We ran PBEsol on ordered AlAs0.5Sb0.5 [#160] and found that its compression modulus is 61 GPa. We ran r2SCAN on Pd2PuSi2 [#139] and found that its electronic density of states near the Fermi level (within about 0.4 eV) is 0.906 states/eV per atom and its maximum local spin moment is 4.900 μ_B. When CH3N3O2Se [P-1] (at 8 GPa) is calculated with DSH, the calculated direct band gap is 6.653 eV. When SnHf3S5Se3 [#156] is calculated with LDA, the reciprocal of the direction-averaged inverse hole effective mass is 0.545 m_e. When SnCd2PbSe4 [#47] is calculated with LAK, the calculated band gap is 0.00 eV. We ran PBEsol on Mg4YLaCa2Si4 [#12] and found that its Debye characteristic temperature from elastic data is 439.1 K. We ran PBEsol on tungsten phosphide [#109] and found that its mean atomic volume is 14.3 Å3/atom. As measured, WP (Pnma) has a volume of 14.39 Å³/atom (diffraction). We ran r2SCAN on Cd2PbSiAs4 [I-42m] and found that its mean atomic volume is 26.9 Å3/atom. When C2H7N3O2 [#2] (3 GPa) is calculated with rVV10, the lowest ω_opt(Γ) (< 0 if imaginary) is 84.59 cm-1. We ran PBEsol on TiCdN2 [#122] and found that its Debye characteristic temperature from elastic data is 397.4 K. We ran r2SCAN on MgCd3SeTe3 [P3m1] (-1.2% biaxial strain in the (0001) plane) and found that its median photon energy hν for optical transitions is 4.994 eV, its energy relative to the unstrained structure is 2.415 meV/atom and its mean in-plane stress σ_∥ (positive = tensile) is -0.887 GPa. When MnCuNaSe2 [#8] (ε_biax = +1.6% in the (001) plane) is calculated with r2SCAN (remark: doubtful), the reciprocal of the direction-averaged inverse hole effective mass is 0.457 m_e. We ran MACE-MPA-0 (machine-learned potential) on TaHf2Cr4Mo [Pmmm] and found that its lowest ω_opt(Γ) (< 0 if imaginary) is -29.52 cm-1. When SC16 gallium arsenide (ε_biax = +1.6% in the (001) plane) is calculated with PET-OMat-S (machine-learned potential), the mean atomic volume is 22.5 Å3/atom. Experiment gives unstrained GaAs (F-43m) a volume of 22.59 Å³/atom (diffraction). When V5Pt [C2/m] is calculated with WC, the electronic density of states near the Fermi level (within about 0.2 eV) is 0.765 states/eV per atom. We ran HISS on NiPt2Si3 [#160] (ε_biax = -3% in the (11-20) plane) and found that its mean atomic volume is 14.8 Å3/atom. When Hf2CN [I41/amd] is calculated with LDA, the mean atomic volume is 11.6 Å3/atom. When Ti2SiPTe2 [#115] is calculated with rVV10, the elastic stiffness coefficient c33 is 53.87 GPa, the elastic stiffness coefficient c44 is 15.45 GPa and the ν (Hill average) is 0.245. We ran PBEsol on K2Li2HfSe4 [C2/m] and found that its lowest ω_opt(Γ) (< 0 if imaginary) is 57.63 cm-1. We ran PBEsol on GaNb4C2P [#187] (3 GPa) and found that its mean atomic volume is 13.6 Å3/atom. We ran PBEsol on ordered CdS0.25Se0.75 [#12] and found that its electronic density of states near the Fermi level (within about 0.2 eV) is 0.270 states/eV per atom. When phosphorus trifluoride [#173] is calculated with rev-vdW-DF2, the mean atomic volume is 18.2 Å3/atom. We ran r2SCAN on MnBaS2O8 [#148] and found that its maximum local spin moment is 4.603 μ_B. We ran PET-OMat-S (machine-learned potential) on Pt4TaBa2Si3 [#115] and found that its E_f is -0.66 eV atom⁻¹. We ran r²SCAN+D3(BJ) on gold(III) chloride [#14] (applied [001]–[010] shear of +4.5%) and found that its absorption edge at α = 10 μm⁻¹ is 1.873 eV, its reflectivity at 589 nm is 27.99 %, its index of refraction at 589 nm is 2.842, its extinction coefficient at 589 nm is 1.013, its index of refraction at 193 nm is 1.757 and its extinction coefficient at 193 nm is 0.492. When InAg4Ba2Si3 [#115] is calculated with PBEsol, the mean atomic volume is 22.2 Å3/atom. When InIr2Nb2 [#127] (lattice parameters set to Nb2Co2In values) is calculated with r2SCAN, the avg. NN distance r_NN is 2.557 Å and the average distance from the Ir site to its 11 nearest neighbors is 2.705 Å. We ran PET-OMat-S (machine-learned potential) on AlCuNiMo [#99] and found that its mean atomic volume is 12.9 Å3/atom. When ZrCaLi2As4 [#99] is calculated with LDA, the electronic density of states near the Fermi level (within about 0.2 eV) is 0.342 states/eV per atom. When B2 lanthanum antimonide is calculated with HSE06, the E_f is -1.19 eV atom⁻¹. As measured, LaSb (Fm-3m) has a formation enthalpy of -261.1 kJ/mol (300 K, direct-reaction isoperibol calorimetry). When ordered Sn0.5Ge0.5Se [#123] is calculated with PBEsol, the mean atomic volume is 24.0 Å3/atom. We ran EAM (force field) on Al2Co2Ti [#160] (remark: doubtful: it relaxed to a cell whose proportions differ from the given one's by over 8%; without LO-TO splitting) and found that its highest Γ-point phonon frequency is 299 cm-1.